Computed values

Q: What does r²SCAN give for orthorhombic Ca₅Pt₃Au₂ (space group Cmcm)?
A: The mean atomic volume is 23.8 A^3/atom.

Q: What does r2SCAN+U give for rhombohedral Cs₇Na₅Ce₄F₂₄ (space group R3m)?
A: The mean atomic volume is 19.5 A^3/atom.

Task: estimate the r²SCAN result for monoclinic Lu₂TcO₅ (space group C2/m).
Answer: mean atomic volume 12.6 A^3/atom

Q: What does PBE give for orthorhombic Ti₂Pd₄Ge₃ (space group Amm2)?
A: The mean atomic volume is 15.9 A^3/atom.

Task: estimate the HSE06 result for hexagonal Rb₂Na₄(O₂)₃ (space group P-6m2).
Answer: mean atomic volume 15.5 A^3/atom

Task: estimate the r²SCAN result for trigonal KTaV₂O₈ (space group P-3m1).
Answer: mean atomic volume 16.3 A^3/atom

Q: What does r2SCAN+U+rVV10 give for hexagonal Mn₂Ge₃O₈ (space group P6₃mc)?
A: The mean atomic volume is 10.8 A^3/atom.

Q: What does r2SCAN+rVV10 give for monoclinic Bi₂O₂(SeO₃) (space group Cc)?
A: The mean atomic volume is 14.3 A^3/atom.
As measured, Bi2O2(SeO3) (Aem2) has a volume of 15.91 Å³/atom (293 K, diffraction).

Q: What does HSEsol give for BaHfTe3 (space group P63mc)?
A: The mean atomic volume is 34.1 A^3/atom.

Q: What does r2SCAN+rVV10 give for MnS (space group P63/mmc)?
A: The mean atomic volume is 16.8 A^3/atom.
As measured, MnS (F-43m) has a volume of 21.95 Å³/atom (diffraction).

Q: What does r2SCAN+rVV10 give for Bi2CdS4 (space group Fd-3m)?
A: The mean atomic volume is 26.6 A^3/atom.

Task: estimate the PBE result for Li8AlAs (space group R-3m).
Answer: mean atomic volume 16.2 A^3/atom

Task: estimate the r2SCAN+rVV10 result for orthorhombic ordered AuI₀.₅Cl₀.₅ (space group Amm2).
Answer: mean atomic volume 29.3 A^3/atom

Q: What does r2SCAN+rVV10 give for monoclinic Cs₂La₃YCl₁₄ (space group P2₁/m)?
A: The mean atomic volume is 30.5 A^3/atom.

Task: estimate the r2SCAN+rVV10 result for NaBaAs (space group P-62m).
Answer: mean atomic volume 29.8 A^3/atom

Task: estimate the r²SCAN result for tetragonal Rb₂K₄O₃ (space group I4/mmm).
Answer: mean atomic volume 22.9 A^3/atom

Q: What does r2SCAN+rVV10 give for PtThBr (space group P4/nmm)?
A: The mean atomic volume is 25.6 A^3/atom.

Q: What does r²SCAN give for orthorhombic NbNiPt (space group Ama2) (spin-unpolarized)?
A: The mean atomic volume is 14.7 A^3/atom.

Q: What does r²SCAN give for hexagonal Gd2O3 (space group P-3m1)?
A: The mean atomic volume is 14.2 A^3/atom.
When Gd2O3 (Ia-3) is measured, the volume is 15.70 Å³/atom (diffraction).

Task: estimate the r²SCAN result for monoclinic Ca₃MoO₆ (space group P2₁/c).
Answer: mean atomic volume 12.8 A^3/atom

Q: What does PBE give for orthorhombic CsNaTiO₃ (space group Cmcm)?
A: The mean atomic volume is 16.4 A^3/atom.

Task: estimate the r²SCAN result for tetragonal TaOs (space group P4/mmm).
Answer: mean atomic volume 16.0 A^3/atom

Q: What does r2SCAN+U give for Mg2NiMnO4 (space group Cc)?
A: The mean atomic volume is 9.7 A^3/atom.

Q: What does PBE give for rhombohedral DyNi₄B₄ (space group R-3m)?
A: The mean atomic volume is 10.0 A^3/atom.

Task: estimate the r2SCAN+rVV10 result for LiTcO4·3H2O (space group P63mc).
Answer: mean atomic volume 9.3 A^3/atom

Task: estimate the r²SCAN result for triclinic LiFeF₃ (space group P1).
Answer: mean atomic volume 10.7 A^3/atom

Task: estimate the r²SCAN result for orthorhombic SrCdGe (space group Pnma).
Answer: mean atomic volume 25.6 A^3/atom

Q: What does r²SCAN give for monoclinic Rb₃ZnP₂H (space group Cm)?
A: The mean atomic volume is 36.7 A^3/atom.

Q: What does r2SCAN+D4 give for monoclinic H₂SeCl₂O₄ (space group Cm)?
A: The mean atomic volume is 15.5 A^3/atom.

Task: estimate the r²SCAN result for cubic SrCuH₃ (space group Pm-3m).
Answer: mean atomic volume 10.5 A^3/atom

Q: What does r²SCAN give for hexagonal Na₂AuGe (space group P6₃/mmc)?
A: The mean atomic volume is 22.1 A^3/atom.

Q: What does PBE give for orthorhombic Ag₂HgSI₂ (space group Cmc2₁)?
A: The mean atomic volume is 32.9 A^3/atom.
As measured, it has a volume of 30.60 Å³/atom (diffraction).